First-principles data

Formula; Space group; Case; expt.; Functional; Atomic volume [Å3/atom]
SnSiO4; Cmmm; +1% biaxial strain in the (001) plane; -; SevenNet-0 (machine-learned potential); 10.4
PbBrI; R3m; -1.2% biaxial strain in the (0001) plane; -; rev-vdW-DF2; 38.6
MnFeAs; P-62m; +1% biaxial strain in the (0001) plane; unstrained MnFeAs (P-62m): volume 13.38 Å³/atom (diffraction); PET-OMat-S (machine-learned potential); 13.2
WSSe; P-3m1; -; -; optB86b-vdW; 19.3
Sc2SeTe2; R-3m; -; -; DFT (LDA); 25.4
CrSi4NbN6; P-3m1; -; -; PET-OMat-S (machine-learned potential); 9.2
Mg6Zn2Te7Se; Imm2; -; -; DFT-PBEsol; 25.1
Au5Cu3Sn8; C2/m; +0.75% biaxial strain in the (001) plane; -; DFT (r2SCAN); 21.4
Pb3CdS4; R-3m; +1% biaxial strain in the (0001) plane; -; DFT-PBE; 25.7
In3Na5O4; Pmm2; -0.5% uniaxial strain along [010]; -; revPBE; 19.7
CuPt-ordered Ga2AsSb; -; at 6 GPa; -; DFT-PBEsol; 23.5
K4CdAs2; R-3m; -; volume 38.42 Å³/atom (diffraction); PET-MAD-S 1.6+D3(BJ) (machine-learned potential); 37.3
Sn3Pb5Si4; P3m1; -; -; DFT-PBEsol; 29.0
Ru2CoIrSi8; R3m; -; -; PET-MAD-S 1.6 (machine-learned potential); 14.5
Ga4TeSe2S; R3m; +1.5% biaxial strain in the (0001) plane; -; PET-OMAD-S+D3(BJ) (machine-learned potential); 23.8
SnGe3; P3m1; -0.8% biaxial strain in the (0001) plane; -; PBEsol+SOC; 25.6
HfZrSi2O8; I-4m2; -; -; DFT-PBE; 11.1
TaVO5; I4mm; at 4 GPa; TaVO5 (Pnma) at ambient pressure: volume 16.19 Å³/atom (diffraction); PET-MAD-S 1.6 (machine-learned potential); 16.4
NbWO4; Cmmm; -; -; DFT-PBE; 11.7
Ca2SiO4; P63mc; -; Ca2SiO4 (P21/c): volume 12.32 Å³/atom (diffraction); MACE-MPA-0 (machine-learned potential); 14.4
CuAu-ordered GaAlN2; -; -; -; PET-OMAD-S (machine-learned potential); 10.9
FeCoPdAu; Pmmm; -; -; EAM (force field); 13.7
beta-Si3N4; -; started as P63/m; volume 10.39 Å³/atom (200 K, diffraction); PW91; 10.7
InAlP2; P-4m2; +1.6% uniaxial strain along [001]; -; DFT-PBEsol; 22.9
CuIn2Te4; I-4; -1% biaxial strain in the (100) plane; -; MACE-MPA-0 (machine-learned potential); 33.5
Sr2MnO3F; P4/nmm; -; -; PBE+U; 14.4
β-Ga2O3; C2/m; +3% biaxial strain in the (001) plane; unstrained Ga2O3 (C2/m): volume 10.44 Å³/atom (273 K, diffraction); DFT-PBE; 11.5
WRuIr2; Pmm2; -1% uniaxial strain along [001]; -; CHGNet 0.3.0 (machine-learned potential); 14.7
Sr2SnTiO6; P4/mmm; -; -; DFT-PBE; 13.0
Nb2V2CN3; Imm2; +3% uniaxial strain along [001]; -; PET-MAD-S 1.6 (machine-learned potential); 10.1
Ga2ZrWO8; Amm2; -; -; DFT-PBE; 18.7
NbTaAl6; C2/m; +2% biaxial strain in the (001) plane; -; PET-OMat-S (machine-learned potential); 16.5